Computed values

compound	symmetry	case	functional	theoretical smallest direct gap [eV]	expt.
2H-tungsten disulfide	-	-1.5% [1-100] uniaxial strain	HSE06+D3(BJ)	2.337	unstrained WS2 (P63/mmc): smallest direct gap 1.97 eV (spectroscopic ellipsometry)
Zn4S2SeTe	Amm2	-	MS-PBEl	1.117	-